Ga2AlAsSb2 in I-4m2
functional: r²SCAN
mean atomic volume: 22 Å³ per atom

Ag2HgSnS4 in I-42m
functional: optB86b-vdW
mean atomic volume: 25 Å³ per atom

AuRb₃I₂ in I4/mmm
functional: LDA
mean atomic volume: 42 Å³ per atom

Co2NiCu3Zn3Al3 in Cmm2
functional: GGA-PBEsol
mean atomic volume: 12 Å³ per atom

NiRhV₆ in Pm3̄
functional: HSE12
mean atomic volume: 13 Å³ per atom

Mg₂BaSe₂S in Imm2
functional: r²SCAN
mean atomic volume: 25 Å³ per atom

Sn₂CN₄ in Aea2
functional: MS0
mean atomic volume: 19 Å³ per atom

CdGa2S4 in P-42m
functional: LDA
mean atomic volume: 21 Å³ per atom
observed: CdGa2S4 (I-4): volume = 22.37 Å³/atom (diffraction)

HSbS2 in C2/m
functional: LDA
mean atomic volume: 19 Å³ per atom

CdSc₂Si₂ in P4/mbm
functional: r²SCAN
mean atomic volume: 19 Å³ per atom

AlGa₂InP₄ in I4̄
functional: LDA
mean atomic volume: 21 Å³ per atom

kagome FeGe, -3% isotropic strain within the (101̄0) plane
functional: MACE-MPA-0 (machine-learned potential)
mean atomic volume: 14 Å³ per atom
observed: unstrained FeGe (P213): volume = 12.89 Å³/atom (diffraction)

Sr2ZnO3 in Pnma, +1% biaxial strain in the (100) plane
functional: MACE-MPA-0 (machine-learned potential)
mean atomic volume: 15 Å³ per atom

Rb4SSe in P4/mmm
functional: mBEEF
mean atomic volume: 42 Å³ per atom

ThSeF₂ in Pmmn
functional: HSE
mean atomic volume: 17 Å³ per atom

SrCl2 in P42/mnm
functional: r²SCAN
mean atomic volume: 34 Å³ per atom
observed: SrCl2 (Fm-3m): volume = 28.23 Å³/atom (diffraction)